With HSE06, we obtain for Ag3 As1 O6 Sr2 in C2/m an average volume per atom of 16.1 Å³/atom.

With HSE06+D3, we obtain for B1 Bi1 S3 in R$\bar{3}$ an average volume per atom of 21.6 Å³/atom.

Calculations on Au1 N2 Re1 in P6$_{3}$/mmc with GGA-PBEsol yield an average volume per atom of 11.6 Å³/atom.

Calculations on Cd1 Ge15 Ni16 in Pm with r²SCAN yield an average volume per atom of 13.4 Å³/atom.

Calculations on Cu1 K15 N16 O16 Si16 in P1 with r²SCAN yield an average volume per atom of 13.3 Å³/atom.

With r2SCAN+rVV10, we obtain for As2 Ca1 O6 in P$\bar{3}$1m an average volume per atom of 11.4 Å³/atom.

Calculations on Bi2TeO6 in P212121 with r²SCAN yield an average volume per atom of 15.1 Å³/atom.

Calculations on V3O in P4/nmm with r²SCAN yield an average volume per atom of 11.5 Å³/atom.

With r²SCAN, we obtain for bismuth tantalate (BiTaO$_{4}$) in C2/c an average volume per atom of 13.2 Å³/atom. When BiTaO4 (Pnna) is measured, the volume is 13.72 Å³/atom (diffraction).

With r²SCAN, we obtain for Bi15 Ni26 S16 in Pm an average volume per atom of 18.0 Å³/atom.

With r²SCAN, we obtain for Ba18 Hf8 Ni1 O36 in I4/mmm an average volume per atom of 16.4 Å³/atom.

With r²SCAN, we obtain for beryllium silicon nitride (BeSiN$_{2}$) in Pca2$_{1}$ an average volume per atom of 8.3 Å³/atom. In experiments on BeSiN2 (Pna21), the volume is 8.36 Å³/atom (diffraction).

With r²SCAN, we obtain for Ge24 Ta11 Tc1 in C222 an average volume per atom of 15.9 Å³/atom.

With r²SCAN, we obtain for K5 Mo4 O16 Sb1 in C2/c an average volume per atom of 16.8 Å³/atom.

With r²SCAN, we obtain for I6 Li3 Sc1 in P31m an average volume per atom of 35.9 Å³/atom.

Calculations on Ca4 Hf3 O10 in Pbca with HSE06 yield an average volume per atom of 13.2 Å³/atom.

Calculations on Al6O in P3m1 with r2SCAN+rVV10 yield an average volume per atom of 14.3 Å³/atom.

Calculations on RhCu2Be3 in P4/mmm with r²SCAN yield an average volume per atom of 10.0 Å³/atom.

Calculations on Ru3In2Sb5 in I4/mmm with r2SCAN+rVV10 yield an average volume per atom of 20.6 Å³/atom.

Calculations on indium disilicate (In$_{2}$Si$_{2}$O$_{7}$) in P2$_{1}$/c with HSE06 yield an average volume per atom of 11.9 Å³/atom. In experiments on In2Si2O7 (C2/m), the volume is 11.89 Å³/atom (300 K, diffraction).

With r2SCAN+rVV10, we obtain for Ba1 Ca1 Sb1 in I4/mmm an average volume per atom of 37.3 Å³/atom.

Calculations on beryllium telluride (BeTe) in P4$_{2}$/mnm with HSE06 yield an average volume per atom of 23.4 Å³/atom.

Calculations on vanadium(V) oxide (V$_{2}$O$_{5}$) in Ama2 with r²SCAN yield an average volume per atom of 13.0 Å³/atom. Measurements on V2O5 (Pmmn) find a volume of 12.65 Å³/atom (diffraction).

With r²SCAN, we obtain for Cs3 Ni2 Se4 in P$\bar{1}$ an average volume per atom of 34.2 Å³/atom.

With HSEsol, we obtain for As2 O10 Sr5 in P2$_{1}$ an average volume per atom of 15.9 Å³/atom.

With r²SCAN, we obtain for Hf6 Mo2 Re6 W3 Zn1 in C2 an average volume per atom of 17.4 Å³/atom.

With r2SCAN+rVV10, we obtain for Bi5 Pt1 Sr8 in I$\bar{4}$ an average volume per atom of 35.5 Å³/atom.

With HSE06, we obtain for calcite-type indium orthoborate in R$\bar{3}$c an average volume per atom of 10.5 Å³/atom. In experiments on it, the volume is 10.36 Å³/atom (296 K, diffraction).

Calculations on TcSbAs23Te23Se24 in P1 with r2SCAN+rVV10 yield an average volume per atom of 28.7 Å³/atom.

Calculations on Ce3 N1 Ru2 Zn1 in Fd$\bar{3}$m with GGA-PBEsol yield an average volume per atom of 17.6 Å³/atom.

With r²SCAN, we obtain for Bi1 La2 O2 in Cmme an average volume per atom of 23.6 Å³/atom.

With r2SCAN+rVV10, we obtain for Bi1 Fe1 S3 in Pcca an average volume per atom of 23.9 Å³/atom.